Q: What does r2SCAN give for Al23O27N5 in R3m?
A: The volume is 9.2 Å³ per atom.

Q: What does r2SCAN+rVV10 give for tetragonal KAlTe$_{2}$ in I4/mcm?
A: The volume is 31.8 Å³ per atom.

Task: estimate the r2SCAN result for hexagonal Zr$_{3}$Mo$_{2}$Al$_{3}$B in P6$_{3}$/mcm.
Answer: volume 16.7 Å³ per atom

Q: What does r2SCAN give for Y4Ni3Si4 in P-6m2?
A: The volume is 19.1 Å³ per atom.

Task: estimate the r2SCAN+rVV10 result for YbPdSb in F-43m.
Answer: volume 23.3 Å³ per atom
As measured, YbPdSb (F-43m) has a volume of 22.58 Å³/atom (diffraction).

Q: What does r2SCAN give for Ca5Pd2Sb in I4/mcm?
A: The volume is 27.9 Å³ per atom.

Q: What does r2SCAN+rVV10 give for monoclinic RaPTe$_{3}$ in P2$_{1}$/c?
A: The volume is 36.3 Å³ per atom.

Task: estimate the r2SCAN result for orthorhombic calcium tetrafluoroberyllate in Cmcm.
Answer: volume 11.9 Å³ per atom

Task: estimate the r2SCAN result for orthorhombic Sr$_{2}$Rh$_{5}$B$_{4}$ in Fmmm.
Answer: volume 14.3 Å³ per atom
In experiments on it, the volume is 14.64 Å³/atom (diffraction).

Task: estimate the r2SCAN+rVV10 result for monoclinic Hg$_{3}$Te$_{2}$IBr in C2/m.
Answer: volume 33.1 Å³ per atom
As measured, Hg3Te2IBr (C2) has a volume of 33.27 Å³/atom (diffraction).

Q: What does r2SCAN give for orthorhombic Na$_{3}$VOS$_{3}$ in Cmc2$_{1}$?
A: The volume is 21.0 Å³ per atom.
Experimentally, it has a volume of 21.18 Å³/atom (diffraction).

Task: estimate the r2SCAN result for monoclinic ordered PdGa$_{0.5}$Al$_{0.5}$ in P2$_{1}$.
Answer: volume 14.5 Å³ per atom

Q: What does r2SCAN+U give for CuCr2O7 in C2/c?
A: The volume is 15.3 Å³ per atom.

Q: What does r2SCAN give for tetragonal PaRhSi$_{3}$ in I4mm?
A: The volume is 16.7 Å³ per atom.

Task: estimate the r2SCAN result for monoclinic zinc tungsten oxide in P2/c.
Answer: volume 11.0 Å³ per atom
As measured, it has a volume of 11.03 Å³/atom (diffraction).

Q: What does r2SCAN give for NaLuS2 in R-3m?
A: The volume is 21.6 Å³ per atom.
When it is measured, the volume is 21.69 Å³/atom (300 K, diffraction).